DFT results

According to rVV10, a 2D sheet of rhombohedral tantalum tungsten molybdenum oxide (Ta2WMoO11) (space group R3m) (2 layers thick) (remark: doubtful) has an ionization energy of 8.99 eV.
According to HSE, the (11-20) surface plane of rhombohedral Al2Ga2NP3 (space group R3m) (film 7.3 angstroms in thickness) has an ionization energy of 5.99 eV.
At the HSE03 level, the (010) surface plane of monoclinic HfGeN2O (space group Cc) (film 9.3 angstroms in thickness) (remark: doubtful: the cells may differ in a second way, such as a distortion that only some of them made, so their differences needn't come from the stated change) shows an ionization energy of 4.99 eV.
At the r²SCAN level, the (11-20) surface plane of rhombohedral calcium stannate (CaSnO3) (space group R-3) (film 8.3 angstroms in thickness) shows an ionization energy of 6.51 eV. Experimentally, CaSnO3 (Pnma) has an ionisation energy of 8.305 eV (film, 12 nm, in situ UPS).